| compound | symmetry | system | experimental value | method | remark | result |
|---|---|---|---|---|---|---|
| V3FeCo4 | I4/mmm | under 2.5 GPa | - | DFT (PBEsol) | doubtful | net magnetization 0.0 μB per atom |
| NbCo4Mo | C2/m | - | - | MACE-MPA-0 (machine-learned potential) | - | K0 195 GPa |
| rhombohedral phosphorus | - | -1% uniaxial strain parallel to [1-100] | unstrained P (Cmce): volume = 19.03 Å³/atom (293 K, diffraction) | r2SCAN+D3(BJ) | - | cell volume per atom 15 A^3/atom |
| ordered Cd0.6Zn0.4Se | I-4m2 | - | - | Stillinger-Weber (force field) | - | Voigt–Reuss–Hill shear modulus 29.72 GPa; Young's modulus (Voigt–Reuss–Hill average) 76.19 GPa; elastic stiffness coefficient c11 108.0 GPa; elastic stiffness coefficient c12 30.44 GPa; elastic stiffness coefficient c13 39.98 GPa; elastic stiffness coefficient c33 87.58 GPa |